Computed values

When Sr2Rh4ZnSn3 (C222) is calculated with r²SCAN, the lattice parameter a is 6.317 Å, the b is 6.325 Å and the c is 10.70 Å.
When Zr₄Co₇Ge₆ (Im3̄m, #229) is calculated with PBEsol, the D(E) averaged from about 0.4 eV below to about 0.4 eV above EF is 0.561 states/eV per atom.
We ran rVV10 on a neutral vanadium antisite on the W site (next to 4 S and 2 Se) in W₃VS₇Se (Pm, #6) (24-atom cell, from the pure elements) and found that its formation enthalpy is -0.16 eV.
When the (001) face of NbRuP (Pnma, #62) (7.1 Å film) is calculated with HSE06, the calculated bandgap is 0.00 eV.
In experiments on RuO2 (P42/mnm), the volume is 10.45 Å³/atom (diffraction). When RuO2 (C2/m) is calculated with PBEsol, the cell volume per atom is 11.0 Å3/atom.
We ran HSE06 on a neutral vacant Ni site (12-fold site) in Zr₃Ni₄Si₂ (P31m, #157) (27-atom cell, from the pure elements) (remark: doubtful: it includes the strain energy of another functional's geometry) and found that its formation enthalpy is 2.34 eV.
We ran r2SCAN+rVV10 on a Ca-on-Ti substitution in TiSi₂ (P3₂12, #153) (1 in 9) and found that its energy of substitution is 3.55 eV.
We ran r2SCAN+rVV10 on a neutral Co vacancy in a sheet of CoCl3 (32-atom cell) (remark: doubtful: the cell isn't fully relaxed) and found that its electron affinity is 7.24 eV.